Compound; Space group; System; Method; Volume per atom [Å^3/atom]; experiment
trigonal HfPt2Se5Te; No. 156; (0001)-plane biaxial strain: -1.6%; rVV10; 24.1; -
cubic Zr6PdIn; No. 200; -; HSE06; 21.4; -
cubic ScTa2; No. 227; -; PET-MAD-S 1.6 (machine-learned potential); 20.6; -
D022 TaNi3; No. 139; -; r²SCAN-L; 12.2; volume 12.26 Å³/atom (diffraction)
monoclinic Li5CuO4; No. 12; (100)-plane biaxial strain: -0.5%; r²SCAN; 9.3; -
TiRhAl5; P4/mmm; -; mBEEF; 15.8; -
Rb6OTe2; P-3m1; -; SevenNet-l3i5 (machine-learned potential); 38.5; -
orthorhombic W3VCN; No. 44; (010)-plane biaxial strain: -1.5%; PBEsol; 11.3; -
triclinic NbTe2IBr; No. 2; -; rev-vdW-DF2; 31.8; -
body-centered cubic platinum; -; -; LDA; 14.9; Pt (Fm-3m): volume 15.09 Å³/atom (diffraction)
triclinic C2F6O3; No. 2; at a pressure of 1.5 GPa; HSE06+D3(BJ); 11.5; C2F6O3 (P-1) at ambient pressure: volume 12.73 Å³/atom (diffraction)
hexagonal VPdNi; No. 187; -; vdW-DF; 13.7; -